First-principles data

1. bcc elemental chromium: r2SCAN0 unit cell dimension a 3.079 Å [observed: a = 2.88 Å]
2. BaZnOS in Cmcm: LDA unit cell dimension a 3.869 Å, lattice parameter b 12.601 Å, cell parameter along the c axis 5.979 Å [observed: a = 3.962, b = 12.854, c = 6.117 Å (240 K, diffraction, on the paper's own axes)]
3. trigonal RbAg₂SbS₄ in No. 154: MS2 unit cell dimension a 6.660 Å, cell parameter along the c axis 16.765 Å [observed: a = 6.63, c = 16.7 Å (diffraction)]
4. tetragonal cadmium silicon diphosphide (CdSiP₂) in No. 122: revPBE+D3 unit cell dimension a 5.642 Å, cell parameter along the c axis 10.307 Å [observed: a = 5.678 Å]
5. tetragonal palladium monoselenide (PdSe) in No. 135: rev-vdW-DF2 unit cell dimension a 11.709 Å, cell parameter along the c axis 7.062 Å [observed: a = 11.565, c = 6.998 Å (153 K, diffraction)]
6. Be2(BO3)(OH) in Pbca: r2SCAN0 unit cell dimension a 4.402 Å, lattice parameter b 9.702 Å, cell parameter along the c axis 12.084 Å [observed: a = 4.43, b = 9.776, c = 12.194 Å (diffraction, on the paper's own axes)]
7. beta-beryllium diiodide: r2SCAN-L unit cell dimension a 12.639 Å, cell parameter along the c axis 21.190 Å [observed: a = 12.19, c = 21.325 Å (diffraction)]
8. orthorhombic cesium vanadium trioxide (CsVO₃) in No. 57: SCAN unit cell dimension a 5.427 Å, lattice parameter b 12.231 Å, cell parameter along the c axis 5.771 Å [observed: a = 5.393, b = 12.249, c = 5.786 Å (diffraction, on the paper's own axes)]
9. magnesium aluminium oxide spinel: revTPSS unit cell dimension a 8.124 Å [observed: a = 8.08 Å]
10. rhombohedral praseodymium orthoaluminate: vdW-DF2 unit cell dimension a 5.478 Å, cell parameter along the c axis 13.280 Å [observed: a = 5.334, c = 12.97 Å (rhombohedral, hexagonal cell)]
11. perovskite caesium calcium chloride: PBE unit cell dimension a 5.464 Å [observed: a = 5.396 Å (perovskite)]
12. orthorhombic strontium pyroniobate (Sr₂Nb₂O₇) in No. 36: r2SCAN+D4 unit cell dimension a 3.957 Å, lattice parameter b 26.759 Å, cell parameter along the c axis 5.721 Å [observed: a = 3.933, b = 26.726, c = 5.683 Å (diffraction, on the paper's own axes)]